Simulation summary

Task: estimate the DFT (r2SCAN) result for Y2Mn2FeCoGe4 (space group C222).
Answer: calculated density 6.723 g/cm³, nearest-neighbor distance averaged over all atoms 2.584 angstrom, cell length a 5.616 angstrom, b-axis lattice constant 10.87 angstrom, c 5.610 angstrom and mean bond length at the Fe site for 4-fold coordination 2.483 angstrom

Task: estimate the hybrid DFT (HSE06) result for silver aluminum ditelluride (space group P42/m).
Answer: calculated density 4.161 g/cm³, nearest-neighbor distance averaged over all atoms 2.647 angstrom, cell length a 6.841 angstrom, c 6.652 angstrom and ⟨d_NN⟩ (Te site, 3-fold coordination) 2.649 angstrom

Task: estimate the DFT (r2SCAN) result for SrMgOTe (space group P63mc).
Answer: calculated density 4.283 g/cm³, nearest-neighbor distance averaged over all atoms 2.270 angstrom, cell length a 4.251 angstrom, c 12.66 angstrom and average distance from the Mg site to its first coordination shell 1.891 angstrom

In experiments on LaRh2B2C (I4/mmm), a = 3.896, c = 10.247 Å (polycrystal, powder X-ray diffraction).
Q: What does DFT (r2SCAN) give for LaRh2B2C (space group I4/mmm)?
A: The calculated density is 8.077 g/cm³, the nearest-neighbor distance averaged over all atoms is 1.948 angstrom, the cell length a is 3.884 angstrom, the c is 10.31 angstrom and the ⟨d_NN⟩ (C site, 2-fold coordination) is 1.501 angstrom.

Task: estimate the DFT (r2SCAN) result for BaIn2AgZn (space group I4mm).
Answer: calculated density 6.896 g/cm³, nearest-neighbor distance averaged over all atoms 2.917 angstrom, cell length a 4.641 angstrom, c 12.08 angstrom and ⟨d_NN⟩ (In site, 4-fold coordination) 2.866 angstrom

Q: What does DFT (r2SCAN) give for RbNbTe2 (space group P-6m2)?
A: The calculated density is 6.059 g/cm³, the nearest-neighbor distance averaged over all atoms is 3.024 angstrom, the cell length a is 3.901 angstrom, the c is 9.018 angstrom and the ⟨d_NN⟩ (Rb site, 6-fold coordination) is 3.577 angstrom.

Task: estimate the DFT (r2SCAN) result for trititanium tetranitride (space group R-3m).
Answer: calculated density 4.761 g/cm³, nearest-neighbor distance averaged over all atoms 1.996 angstrom, cell length a 3.162 angstrom, c 24.13 angstrom and average distance from the Ti site to its first coordination shell 2.039 angstrom

Q: What does DFT (r2SCAN) give for RhIn2 (space group Fm-3m)?
A: The calculated density is 8.712 g/cm³, the nearest-neighbor distance averaged over all atoms is 2.741 angstrom, the cell length a is 6.329 angstrom and the ⟨d_NN⟩ (Rh site, 8-fold coordination) is 2.741 angstrom.